DFT results

According to r2SCAN, Ir3PtSn8 (space group Pm-3m) has a density of 10.99 g/cc, a nearest-neighbor distance averaged over all atoms of 2.759 angstrom, a lattice constant a of 6.384 angstrom, a mean Pt–neighbor distance (8 nearest neighbors) of 2.788 angstrom and a mean Ir–neighbor distance (8 nearest neighbors) of 2.756 angstrom. At the MACE-MPA-0 (machine-learned potential) level, ordered Sn0.5Ge0.4Si0.1 (space group I-4) shows a heat of formation of 0.05 eV atom⁻¹. At the r2SCAN level, Sc4SnO2Se (space group P-6m2) shows a phonon-limited basal-plane resistivity at room temperature of 32.33 micro-ohm cm, a phonon-induced electrical resistivity in the c direction at room temperature of 231.6 micro-ohm cm, a λep of 0.586 and an electron mean free path λ (300 K) of 4.444 nm. According to r2SCAN+rVV10, HgMg4S2Te3 (space group R3m) has a CBM effective mass of 0.15 m0. According to CAM-B3LYP, TlAlCl2F4 (space group C2/m) has a theoretical smallest valence-to-conduction band gap at the same k-point of 6.059 eV. According to r2SCAN, Zr2As (space group I4/mmm) (at 4 GPa) has a lattice constant a of 3.904 angstrom, a lattice constant c of 15.08 angstrom, a density of 7.438 g/cc, a nearest-neighbor distance averaged over all atoms of 2.755 angstrom, a minimum first-shell coordination distance d_min of As of 2.753 angstrom and a longest As–neighbour distance in the first coordination sphere of 2.856 angstrom. In experiments on unstrained Ta2O5 (Pmmm), the volume is 12.73 Å³/atom (diffraction). According to r2SCAN, Ta2O5 (space group Cmmm) (+2.4% biaxial strain in the (010) plane) has a cell volume per atom of 14.3 Å^3/atom. According to LDA, ordered Ga0.2Al0.8As (space group Cm) has a theoretical E_gap of 1.49 eV. According to r2SCAN, TaAu6Al (space group P4/mmm) has a cell volume per atom of 17.4 Å^3/atom. According to LDA, LiAg2NbSe2S2 (space group P2) has a heat of formation of -0.65 eV atom⁻¹. According to r2SCAN, Sc2NbPt6Ni3 (space group C2/m) has a heat of formation of -0.85 eV atom⁻¹. At the PBEsol+SOC level, RbY2TlSe4 (space group P-6m2) (remark: doubtful: it includes the strain energy of another functional's geometry) shows a heat of formation of -1.54 eV atom⁻¹. At the HSE06 level, K2Tl3InBr6 (space group C2) shows a theoretical E_gap of 3.35 eV. According to SevenNet-0 (machine-learned potential), TaCrIr10 (space group C2/m) has a heat of formation of -0.27 eV atom⁻¹. According to PBEsol+DMFT, TiAg4Al (space group Cmmm) has a largest long-lived d-shell local moment in the paramagnetic state of 0.380 Bohr magnetons, a highest instantaneous on-site magnetic moment of the d electrons of 1.728 Bohr magnetons and a ratio of the quasiparticle effective mass to the band mass of 1.317. According to SevenNet-0 (machine-learned potential), CaZnO2 (space group I41/amd) (remark: without LO-TO splitting) has a highest-frequency Γ mode without LO–TO splitting of 475 cm⁻¹. According to SevenNet-l3i5 (machine-learned potential), Hf3RhCu2 (space group P4/mmm) has a VRH shear modulus G of 33.60 GPa, a VRH-averaged elastic modulus E of 93.89 GPa, an elastic modulus C11 of 185.9 GPa, an elastic modulus C12 of 134.0 GPa, an elastic modulus C13 of 137.8 GPa and an elastic modulus C33 of 179.9 GPa. According to MACE-MPA-0 (machine-learned potential), wurtzite ZnTe (space group P63mc) (+1% biaxial strain in the (11-20) plane) has an E_strain of 1.539 meV/atom and a mean biaxial stress (tension positive) of 0.823 GPa. At the PBEsol level, MgSc2O (space group R3m) shows an orientationally averaged ρλ figure of merit of 14.39 10⁻¹⁶ Ω m², a resistivity–mean free path product in the basal plane of 12.14 10⁻¹⁶ Ω m², a bulk resistivity × MFP, c direction of 22.87 10⁻¹⁶ Ω m², a Poisson's ratio (Voigt–Reuss–Hill average) of 0.375, a longitudinal sound velocity vl (polycrystalline) of 5.878 km/s and a transverse acoustic velocity vT in polycrystalline form of 2.630 km/s. At the SevenNet-l3i5 (machine-learned potential) level, CdSb2PbO6 (space group R3) shows a VRH shear modulus G of 9.23 GPa, a VRH-averaged elastic modulus E of 25.38 GPa, an elastic modulus C11 of 89.50 GPa, an elastic modulus C12 of 55.91 GPa, an elastic modulus C13 of 7.48 GPa and an elastic modulus C33 of 37.33 GPa. At the r2SCAN level, CdSiO3 (space group Ibam) (remark: without LO-TO splitting) shows a highest-frequency Γ mode without LO–TO splitting of 997 cm⁻¹. According to PBEsol, LiFeI4 (space group I-4) (remark: not the ground state) has a hole effective mass mh* harmonically averaged over directions of 0.772 m0, a VRH shear modulus G of 3.56 GPa, a VRH-averaged elastic modulus E of 9.10 GPa, an elastic modulus C11 of 10.38 GPa, an elastic modulus C12 of 2.88 GPa and an elastic modulus C13 of 6.26 GPa. At the rMS-RPBEl level, Ba2Sr2SSe3 (space group Pmmm) shows a hole effective mass mh* harmonically averaged over directions of 0.562 m0 and a Ba4SSe3–Sr4SSe3 mixing energy (Pmmm endmembers as reference) of 20.08 meV/atom. According to r2SCAN, AuBiW2O8 (space group P-1) has a CBM effective mass of 1.28 m0.